Computed values

lutetium borate (LuBO3) (Pmmn)
functional: r2SCAN
bulk modulus: 153 GPa

calcium stannate (CaSnO3) (Cmcm)
functional: PET-OMAD-S (machine-learned potential)
bulk modulus: 139 GPa
observed: CaSnO3 (Pnma): bulk modulus 163 GPa (high-pressure diffraction)

BaLaGa2O6 (Fm-3m)
functional: PBEsol
bulk modulus: 164 GPa

HfCuNi (I4mm)
functional: PBEsol
bulk modulus: 165 GPa

ZnGa2Te2Se2 (C2)
functional: PBE0
bulk modulus: 37 GPa

NaRhTe2 (R-3m)
functional: PET-MAD-S 1.6 (machine-learned potential)
bulk modulus: 44 GPa

Cd4Al3GaAs4O4 (P1)
functional: MACE-MPA-0 (machine-learned potential)
bulk modulus: 72 GPa

Cu2AlInW4O16 (C2)
functional: HSEsol
bulk modulus: 140 GPa

Co2RuSi2 (I4/mmm)
functional: PET-OMat-S (machine-learned potential)
bulk modulus: 197 GPa

Ag2HgSnS2Te2 (Fmm2)
functional: PBEsol
bulk modulus: 50 GPa

Cu2ZnSnSeS3 (Cm)
functional: PBEsol
bulk modulus: 76 GPa

Pb4Si3C (P3m1)
functional: HSE12
bulk modulus: 57 GPa

TiWCAs (P-6m2)
functional: PET-OMat-S (machine-learned potential)
bulk modulus: 202 GPa

Y2ScGaN4 (Pmmm)
functional: PBEsol
bulk modulus: 178 GPa

Ba2NiZn (R3m)
functional: PBEsol
bulk modulus: 18 GPa

Fr3LuF6 (I4/m)
functional: PET-MAD-S 1.6+D3(BJ) (machine-learned potential)
bulk modulus: 32 GPa